When a MgZn4Te5(11-20) slab in #160 (8.7 Å film) is calculated with WC, the electron affinity (EA) is 3.25 eV. We ran HSE06 hybrid DFT on the (110) surface plane of GeSe2 (germanium diselenide) in #122 (8.5 Å film) and found that its computed E_g^dir is 2.441 eV. In experiments on bulk GeSe2 (P21/c), the band gap is 2.74 eV (at an unstated temperature). We ran DFT (PBEsol) on a film with its surfaces parallel to the (11-20) planes of Ag (silver) (about 7 Å thick, with Cu for the outermost Ag) (remark: doubtful: the k-mesh, or the interpolation on it, may be too coarse) and found that its density of states within about 0.2 eV of the Fermi energy is 0.297 states/eV per atom. When the (010) surface of Ge2BiSbTe5 in Cm (12.1 Å film) is calculated with DFT-LDA, the ionization potential is 4.88 eV. We ran vdW-DF-C09 on a TaTiO4(010) slab in #65 (10.2 Å film) (remark: doubtful: it includes the strain energy of another functional's geometry) and found that its surface formation energy is 0.91 J m⁻². When a neutral O vacancy (next to 1 Mg and 2 Si) in MgSiO3 in C2/m (30-atom cell) is calculated with DFT (PBEsol), the computed largest gap near E_F is 2.385 eV and the computed electronic gap between occupied and empty levels is 2.385 eV. Measurements on undoped MgSiO3 (enstatite, Pbca) find a band gap of 8.8 eV (300 K, normal-incidence specular reflectance). We ran DFT (PBEsol) on As substituting for Ge in Ta6SnGe in Pm-3 (1 in 4) (remark: doubtful) and found that its density of states within about 0.4 eV of the Fermi energy is 0.830 states/eV per atom. When a TaNbN(100) slab in #129 (7.9 Å film) is calculated with DFT (PBE), the electron work function is 3.64 eV.